Simulation summary

| crystal | space group | system | theory | remark | result | experiment |
|---|---|---|---|---|---|---|
| As2 Ga5 In1 P4 | C222 | silicon atom occupying an arsenic lattice site, 1 in every 4 substituted | r2SCAN+D3(BJ)-ATM | - | ΔE_sub 1.70 eV | - |
| HgZn3S3Te | Cm | - | HSE | - | calculated largest gap near EF 0.901 eV; calculated HOMO-LUMO energy gap ΔEHL 0.901 eV | - |
| O11 Sr1 Ta4 | P6322 | phosphorus atom occupying an oxygen lattice site (site 2 of 3), 1 in every 22 substituted | optB86b-vdW | doubtful: it includes the strain energy of another functional's geometry | ΔE_sub 6.85 eV | - |
| W2S3Te | C2/m | sheet, 1 layer | rVV10 | - | average electron effective mass 0.46 m₀ | - |
| MnFe6Ga | P-6m2 | neutral He interstitial, 24-atom cell | r²SCAN | - | electronic DOS in a window of about ±0.4 eV centered on the Fermi energy 0.718 states/eV per atom; spin polarisation near the Fermi level -41.39 %; M_tot per cell 54.07 μB; largest on-site spin moment 3.437 μB | - |
| LaRhGe | I41md | (110) surface, 4.6 Å film | HISS+SOC | doubtful: it includes the strain energy of another functional's geometry | surface energy per unit area 1.11 J m⁻² | - |
| Mo3 Ti1 | Fm-3m | (1 1 0) facet, 8.8-Å-thick slab | DFT-LDA | doubtful: it includes the strain energy of another functional's geometry | surface energy per unit area 3.06 J m⁻² | - |
| Se1 Te5 Ti2 | Pm | - | HSE06+D3(BJ) | - | calculated electronic band gap 0.00 eV | - |
| Ca1 O4 S1 | I41/a | neutral calcium vacancy, 24-atom cell, μi = μi(pure element) | GGA-PBEsol | - | E_f 10.43 eV | - |
| Sc2CdS4 | Fd-3m | - | DFT-LDA | - | formation energy per atom -1.69 eV per atom | - |
| Hf5Co2Pt | Fmmm | - | BEEF-vdW | - | electronic DOS in a window of about ±0.4 eV centered on the Fermi energy 1.082 states/eV per atom | - |
| Al3 Mg1 Sb3 Te3 Zn2 | Cm | - | PBEsol+D3(BJ) | - | calculated electronic band gap 1.38 eV | - |
| AlVO4 | F-43m | P substituting for O, 1 in 16 | GGA-PBEsol | - | M_tot per cell 1 μB; largest on-site spin moment 0.431 μB | - |
| GeSb2Se2Te2 | Cm | As substituting for Te (next to 3 Sb), 1 in 12 | rMS-RPBEl | doubtful: it includes the strain energy of another functional's geometry | ΔE_sub 0.31 eV | - |
| Al5 Cu1 Pt1 Sr1 | Imm2 | neutral aluminum on the platinum site, 32-atom cell, μi = μi(pure element) | optB88-vdW | doubtful: it includes the strain energy of another functional's geometry | E_f 2.85 eV | - |
| Hf1 Te1 | P4/nmm | sheet, 3-layer stack | rVV10 | - | electron work function 3.58 eV | - |
| Ba1 Mg1 O8 Ru2 | I-4 | - | MACE-MPA-0 (machine-learned potential) | - | highest Γ-point phonon frequency of the simulation cell 779.0 cm-1 | - |
| Y2Si2O7 | P21/m | Cd substituting for Y, 1 in 8 | vdW-DF2 | - | M_tot per cell 1 μB; largest on-site spin moment 0.227 μB | - |
| Sr3Ta2O7 | I4/mmm | V substituting for Ta, 1 in 4 | r²SCAN | - | ΔE_sub -1.60 eV | - |
| Ge6 Ti2 V1 | C222 | (0 0 1) facet, 20.0-Å-thick slab | r²SCAN | - | mean nearest-neighbor separation 2.602 angstrom; film thickness (nucleus to nucleus) 17.96 angstrom; shortest interatomic distance d_min 2.577 angstrom | - |
| As3 Ga4 P1 | P-4m2 | silicon atom occupying a phosphorus lattice site, 1 in every 4 substituted | HSE | - | calculated largest gap near EF 1.536 eV; calculated HOMO-LUMO energy gap ΔEHL 0.000 eV | As3 Ga4 P1 (alloy, F-43m): band gap 1.72 eV (film, photoluminescence) |
| Co4 N1 | Pm-3m | zinc atom occupying a cobalt lattice site (12-fold site), 1 in every 32 substituted | r²SCAN | - | electronic DOS in a window of about ±0.4 eV centered on the Fermi energy 0.849 states/eV per atom; spin polarisation near the Fermi level -77.03 %; M_tot per cell 51.03 μB; largest on-site spin moment 2.097 μB | - |
| Hf1 Rh4 Si4 Ti3 | Pm | - | PET-OMat-S (machine-learned potential) | - | compression modulus 181 GPa | - |
| davemaoite (CaSiO3) | Pm-3m | - | DFT-LDA | - | atomic volume 8.9 Å^3/atom | CaSiO3 (P-1): volume 12.56 Å³/atom (diffraction) |
| Fe2Co2Ge | R-3m | (0001) surface, 12.4 Å film | HSE | - | electronic DOS in a window of about ±0.2 eV centered on the Fermi energy 0.361 states/eV per atom; spin polarisation near the Fermi level -43.43 %; largest on-site spin moment 3.314 μB | - |
| C1 Ge6 Si5 Sn2 | P1 | neutral silicon self-interstitial, 28-atom cell, μi = μi(pure element) | MACE-MPA-0 (machine-learned potential) | - | E_f 0.12 eV | - |
| CrB-type YGe | Cmcm | (100) surface, 4.2 Å film | MACE-MPA-0 (machine-learned potential) | - | surface energy per unit area 1.35 J m⁻² | - |
| Mg1 Ni6 Ti5 | C2/m | neutral titanium vacancy (site 2 of 3), supercell size: 24 atoms | WC | - | electronic DOS in a window of about ±0.4 eV centered on the Fermi energy 0.963 states/eV per atom | - |
| In2 S3 | R-3c | palladium atom occupying an indium lattice site, 1 in every 12 substituted | TPSS | - | M_tot per cell 0.958 μB; largest on-site spin moment 0.358 μB | - |
| Al1 Fe2 | I41/amd | (0 0 1) facet, 11.2-Å-thick slab | HSE | doubtful: it includes the strain energy of another functional's geometry | surface energy per unit area 1.84 J m⁻² | - |
| Al2 In3 N5 | R-3m | neutral nitrogen vacancy (site 1 of 3), supercell size: 70 atoms | mTASK | - | calculated largest gap near EF 2.278 eV; calculated HOMO-LUMO energy gap ΔEHL 0.000 eV | Al0.40In0.60N (alloy, P63mc): optical gap 2.3 eV (film, 298 K, apparent gap, high residual carrier concentration, optical transmittance) |
| Al4 Ga1 Y5 | P4/mmm | (1 1 0) facet, 10.1-Å-thick slab | HSE12s | - | electronic DOS in a window of about ±0.2 eV centered on the Fermi energy 0.473 states/eV per atom | - |